Q: What does GGA-PBE give for MgIn2TiN4 [P-6m2]?
A: The volume is 13.6 Å³/atom.

Q: What does SevenNet-l3i5 (machine-learned potential) give for ZrHfY2O7 [Imma, no. 74]?
A: The volume is 13.4 Å³/atom.

Task: estimate the MACE-MPA-0 (machine-learned potential) result for BiThSe [P4/nmm, no. 129].
Answer: volume 28.5 Å³/atom

Task: estimate the GGA-PBEsol result for WTaGe2Si2 [Amm2, no. 38].
Answer: volume 14.7 Å³/atom

Q: What does MACE-MPA-0+D3(BJ) (machine-learned potential) give for ordered K0.5Li0.5BiAlTaO6 [I4mm, no. 107]?
A: The volume is 12.0 Å³/atom.

Q: What does GGA-PBEsol give for YTh3 [Pm-3m]?
A: The volume is 30.6 Å³/atom.

Task: estimate the GGA-PBE result for AlAgSSe [Cc, no. 9].
Answer: volume 23.4 Å³/atom

Task: estimate the MACE-MPA-0 (machine-learned potential) result for Na2GeTeO6 [R3, no. 146].
Answer: volume 12.5 Å³/atom
As measured, Na2GeTeO6 (P-31c) has a volume of 11.96 Å³/atom (diffraction).

Q: What does LDA give for hafnium pentatelluride (HfTe5) [Cmcm, no. 63]?
A: The volume is 31.7 Å³/atom.
In experiments on HfTe5 (Cmcm), the volume is 32.95 Å³/atom (diffraction).

Task: estimate the PET-OMat-S (machine-learned potential) result for In2MgAs [Cm, no. 8].
Answer: volume 25.4 Å³/atom

Task: estimate the GGA-PBEsol result for SnCaO2 [P4mm, no. 99].
Answer: volume 17.5 Å³/atom

Task: estimate the GGA-PBEsol result for ScGa2AlN4 [P3m1].
Answer: volume 11.8 Å³/atom

Q: What does PET-MAD-S 1.6 (machine-learned potential) give for CuCaP [P6_3/mmc, no. 194]?
A: The volume is 18.3 Å³/atom.

Q: What does LDA give for ordered GaTe0.5Se0.5 [P-6m2, no. 187]?
A: The volume is 26.2 Å³/atom.

Q: What does GGA-PBE give for ordered LuTa0.5Nb0.5O4 [P2, no. 3] (remark: doubtful)?
A: The volume is 12.6 Å³/atom.

Q: What does GGA-PBEsol give for VTaTi2O8 [Pmm2, no. 25]?
A: The volume is 17.1 Å³/atom.

Q: What does GGA-PBEsol give for tin carbide (SnC) [P3m1, no. 156]?
A: The volume is 16.3 Å³/atom.

Task: estimate the GGA-PBEsol result for Ge2N2O [Cmc2_1, no. 36].
Answer: volume 13.8 Å³/atom
Measurements on it find a volume of 13.68 Å³/atom (diffraction).

Task: estimate the GGA-PBEsol result for ordered Sr0.5Ca1.5Pd2In [P1, no. 1].
Answer: volume 23.0 Å³/atom

Task: estimate the GGA-PBE result for PbSnPBr [P2/m, no. 10].
Answer: volume 29.1 Å³/atom

Task: estimate the PET-OMat-S (machine-learned potential) result for manganese selenite (MnSeO3) [Pnma, no. 62] (remark: not the ground state).
Answer: volume 12.9 Å³/atom
Experiment gives it a volume of 12.33 Å³/atom (diffraction).

Task: estimate the rev-vdW-DF2 result for orthorhombic germanium monosulfide [Pnma, no. 62].
Answer: volume 20.9 Å³/atom
Experimentally, it has a volume of 20.54 Å³/atom (diffraction).

Q: What does SevenNet-l3i5 (machine-learned potential) give for rutile tin dioxide?
A: The volume is 12.6 Å³/atom.
Experimentally, SnO2 (P42/mnm) has a volume of 11.92 Å³/atom (diffraction).

Task: estimate the PBE+D3(BJ) result for PtZrTa2Se8 [C2, no. 5].
Answer: volume 21.8 Å³/atom

Q: What does PBE+D3(BJ) give for Sn3Hf2S5Se5 [P3m1, no. 156]?
A: The volume is 23.7 Å³/atom.

Task: estimate the PET-OMat-S (machine-learned potential) result for ordered Al0.75In0.25Sb [P-43m, no. 215].
Answer: volume 31.7 Å³/atom

Q: What does GGA-PBEsol give for PbSiSn2 [Cm]?
A: The volume is 32.1 Å³/atom.

Q: What does r²SCAN give for Co2W [Fd-3m, no. 227] (remark: doubtful)?
A: The volume is 12.3 Å³/atom.

Task: estimate the MACE-MPA-0 (machine-learned potential) result for ordered Si0.25Ge0.75C [Pm-3m, no. 221].
Answer: volume 10.4 Å³/atom

Q: What does MACE-MPA-0 (machine-learned potential) give for W3Ge2Si4 [C2/m, no. 12]?
A: The volume is 14.1 Å³/atom.

Q: What does LAK give for Hg2TeSe [P-4m2]?
A: The volume is 34.7 Å³/atom.

Q: What does PET-OMat-S (machine-learned potential) give for Ir2RuWO8 [P2/m, no. 10]?
A: The volume is 11.2 Å³/atom.